Computed values

Nb$_{2}$CN in Pmm2, under biaxial strain of +2% in the (100) plane
functional: PBE
remark: without LO-TO splitting
highest optical phonon frequency at Γ: 565 cm-1

RuTi in Pm-3m, on the lattice of RuAl
functional: optB88-vdW
c$_{44}$: 106.0 GPa
Voigt-Reuss-Hill Poisson ratio ν$_{VRH}$: 0.308
longitudinal wave speed c$_{L}$ in a polycrystal: 7.160 km/s
S-wave velocity of the polycrystalline material: 3.774 km/s
elastic Debye temperature θ$_{D}$: 525.7 K

alpha-Ga$_{4}$GeO$_{8}$ in C2/m, P = 6 GPa
functional: GFN1-xTB (tight binding)
cell volume per atom: 10.9 Å³/atom
experiment: Ga4GeO8 (C2/m) at ambient pressure: volume 10.84 Å³/atom (diffraction)

molybdenum disulphide, isolated sheet, in-plane strain: +2.4%, biaxial
functional: PBEsol
remark: without LO-TO splitting
highest optical phonon frequency at Γ: 461 cm-1

copper chromium manganese oxide Cu$_{3}$Cr$_{2}$MnO$_{6}$ in C2/m
functional: r²SCAN
net magnetization: 0.83 Bohr magnetons per atom

SnReS$_{3}$Se in P3m1, P = 1.5 GPa
functional: rVV10
DOS(E$_{F}$): 0.403 states/eV per atom
degree of spin polarisation around E$_{F}$: 78.79 %
largest atomic spin magnetic moment: 0.822 μB

tantalum niobium nitride TaNbN$_{2}$ in P3m1
functional: LDA
remark: doubtful: it includes the strain energy of another functional's geometry
E$_{f}$: -1.11 eV/atom

PtNi2 in C2/m
functional: LDA
remark: doubtful: it includes the strain energy of another functional's geometry
E$_{f}$: 0.03 eV/atom

In$_{3}$Ga$_{2}$PAs$_{4}$ in R3m
functional: PET-OMat-S (machine-learned potential)
lowest Γ-point phonon frequency excluding acoustic modes (imaginary reported as negative): 33.69 cm-1

ZnFeGa4O8 in F-43m, at 9 GPa
functional: revTPSS
remark: doubtful
average DOS within approximately ±0.4 eV of the Fermi level: 0.199 states/eV per atom
degree of spin polarisation around E$_{F}$: -95.79 %

mercury zinc selenide HgZnSe$_{2}$ in R3m
functional: HSE06
calculated minimum vertical band gap: 0.775 eV

NbReMo2S8 in P-6m2
functional: GFN1-xTB (tight binding)
remark: doubtful: it relaxed to a cell whose proportions differ from the given one's by over 8%
cell volume per atom: 17.3 Å³/atom

CaTiO2Te in P3m1
functional: PBE
bulk modulus K: 84 GPa

Cd$_{4}$S$_{3}$Se in Cm
functional: Stillinger-Weber (force field)
cell volume per atom: 25.5 Å³/atom

Lu$_{4}$Sb$_{3}$P in Pm$\bar{3}$m
functional: revTPSS
cell volume per atom: 25.8 Å³/atom

SnSiO$_{4}$ in Cmmm, under biaxial strain of -4.5% in the (100) plane
functional: PBE
calculated bandgap energy: 2.84 eV